DFT results

Formula & Symmetry & System & Theory & Remark & Result & measured \\
\hline
Na1 O4 Ti2 & Fd$\bar{3}$m & - & DFT-PBEsol & - & DOS within ~0.4 eV of E$_{F}$ 0.328 states/eV per atom & - \\
C3 Nb2 Ta1 & Immm & - & DFT-PBE & - & DOS within ~0.4 eV of E$_{F}$ 0.355 states/eV per atom & - \\
PdNiGeSi & Pmm2 & - & revPBE & - & DOS within ~0.4 eV of E$_{F}$ 0.297 states/eV per atom & - \\
Al8 Co1 Cu4 Ni1 Pt2 & Fmm2 & - & WC & - & DOS within ~0.4 eV of E$_{F}$ 0.306 states/eV per atom & - \\
ordered W$_{0.75}$Mo$_{0.25}$Si$_{2}$ & P2/m & As$_\text{Si}$ center (site 4 of 4), 1/16 substitution & DFT-PBE & - & DOS within ~0.4 eV of E$_{F}$ 0.178 states/eV per atom & - \\
S7 Te1 V2 W2 & P3m1 & P$_\text{S}$ center (site 7 of 7), with 14.3% phosphorus & PBE+D3(BJ) & - & DOS within ~0.4 eV of E$_{F}$ 0.552 states/eV per atom; near-E$_{F}$ spin polarization -16.79 %; M$_{tot}$ per cell 1.462 μ_B; maximum local spin moment 0.765 μ_B & - \\
NaAgSc2Te3Se & P4/mmm & - & DFT (LDA) & - & DOS within ~0.4 eV of E$_{F}$ 0.289 states/eV per atom & - \\
Mo1 Nb1 Se4 & P$\bar{6}$m2 & neutral V$_\text{Se}$ center (next to 3 Mo), 24-atom simulation cell & DFT (LDA) & - & DOS within ~0.4 eV of E$_{F}$ 0.530 states/eV per atom & - \\
Ge1 Sc2 Se2 Te2 & R3m & - & DFT-r2SCAN & - & DOS within ~0.4 eV of E$_{F}$ 0.197 states/eV per atom & - \\
Co1 P1 W1 & Pnma & - & DFT-PBE & - & DOS within ~0.4 eV of E$_{F}$ 0.629 states/eV per atom & - \\
ordered PdGe$_{0.25}$Si$_{0.75}$ & Pm & - & RPBE & - & DOS within ~0.4 eV of E$_{F}$ 0.263 states/eV per atom & - \\
C1 Ge1 Si4 & P3m1 & P$_\text{Ge}$ center, 1/4 substitution & DFT (LDA) & - & DOS within ~0.4 eV of E$_{F}$ 0.156 states/eV per atom & - \\
Ni3 Pt2 Ru1 & C2/m & Cu$_\text{Ni}$ center (site 1 of 2), with 16.7% copper & PW91 & - & DOS within ~0.4 eV of E$_{F}$ 1.471 states/eV per atom; M$_{tot}$ per cell 0.000 μ_B; maximum local spin moment 0.000 μ_B & - \\
C1 Nb1 & F$\bar{4}$3m & - & DFT (LDA) & - & DOS within ~0.4 eV of E$_{F}$ 0.518 states/eV per atom & - \\
Ag3 As1 O4 & P$\bar{4}$3n & Ge$_\text{As}$ center, 1/4 substitution & DFT-PBEsol & doubtful & DOS within ~0.4 eV of E$_{F}$ 0.225 states/eV per atom & - \\
Nb1 S4 Se4 W3 & Pm & - & PBE+D3(BJ) & doubtful & DOS within ~0.4 eV of E$_{F}$ 0.254 states/eV per atom & - \\
ordered CdSe$_{0.75}$S$_{0.25}$ & Pm$\bar{3}$m & neutral V$_\text{Se}$ center, 32-atom simulation cell & RPBE+D3 & doubtful: the average over energy may be far from the value at the Fermi level itself, and can even change the other way & DOS within ~0.4 eV of E$_{F}$ 0.122 states/eV per atom & - \\
Sb2 Sr1 Zn2 & P$\bar{3}$m1 & - & PW91 & - & DOS within ~0.4 eV of E$_{F}$ 0.051 states/eV per atom & - \\
hcp Co & - & - & DFT-PBE & - & DOS within ~0.4 eV of E$_{F}$ 0.956 states/eV per atom; near-E$_{F}$ spin polarization -53.39 %; maximum local spin moment 1.603 μ_B & ordered moment = 1.71 μB (powder, for Co) \\
Si8 Ta1 W3 & Cmmm & Sn$_\text{Si}$ center (next to 5 Si, 1 Ta and 4 W), 1/24 substitution & DFT-PBEsol & - & DOS within ~0.4 eV of E$_{F}$ 0.238 states/eV per atom & - \\
Cd1 Mg4 Se1 Te4 & R$\bar{3}$m & - & optB88-vdW & - & DOS within ~0.4 eV of E$_{F}$ 0.176 states/eV per atom & - \\
Mo1 S4 Zr1 & P$\bar{6}$m2 & W$_\text{Mo}$ center, 1/4 substitution & GFN1-xTB (tight binding) & doubtful: it relaxed to a cell whose proportions differ from the given one's by over 8% & DOS within ~0.4 eV of E$_{F}$ 0.219 states/eV per atom & - \\
CaCu5-type LaCu$_{5}$ & - & neutral Cu$_\text{i}$ center, 36-atom simulation cell & DFT-PBEsol & - & DOS within ~0.4 eV of E$_{F}$ 0.549 states/eV per atom & - \\
Mo1 S2 Ta1 Te2 & P3m1 & - & DFT (LDA) & doubtful & DOS within ~0.4 eV of E$_{F}$ 0.455 states/eV per atom & - \\
TaMo3 & Fm-3m & - & DFT-PBEsol & - & DOS within ~0.4 eV of E$_{F}$ 0.499 states/eV per atom; intraband plasma frequency ω$_{p}$ (isotropic average) 7.358 eV; orientation-averaged ρλ product 7.466 10⁻¹⁶ Ω m²; mixing enthalpy (reference states: Mo and Ta, both in space group Im$\bar{3}$m) -117.5 meV atom⁻¹ & - \\
F1 K1 Nb4 O5 & P4/mmm & - & DFT-PBEsol & - & DOS within ~0.4 eV of E$_{F}$ 0.237 states/eV per atom & - \\
rock-salt LaTe & Fm-3m & Y substituting for La, 1 in 16 & DFT-PBE & - & DOS within ~0.4 eV of E$_{F}$ 0.735 states/eV per atom & - \\
Li3 O16 Ti8 & P$\bar{4}$m2 & neutral N$_\text{i}$ center, 27-atom simulation cell & GFN1-xTB (tight binding) & - & DOS within ~0.4 eV of E$_{F}$ 0.365 states/eV per atom & - \\
B5 C1 La1 & P4mm & - & DFT (LDA) & - & DOS within ~0.4 eV of E$_{F}$ 0.225 states/eV per atom & - \\
Ge1 Ni1 Pd1 & P4/nmm & neutral V$_\text{Pd}$ center, 24-atom simulation cell & DFT-PBE & - & DOS within ~0.4 eV of E$_{F}$ 0.246 states/eV per atom & - \\
C2 N1 Zr3 & P$\bar{3}$1m & S$_\text{C}$ center (site 1 of 3), 1/12 substitution & PBE+rVV10L & - & DOS within ~0.4 eV of E$_{F}$ 0.344 states/eV per atom & - \\
delta3-MoN & - & neutral V$_\text{Mo}$ center (site 2 of 2), 32-atom simulation cell & DFT (LDA) & - & DOS within ~0.4 eV of E$_{F}$ 0.440 states/eV per atom & - \\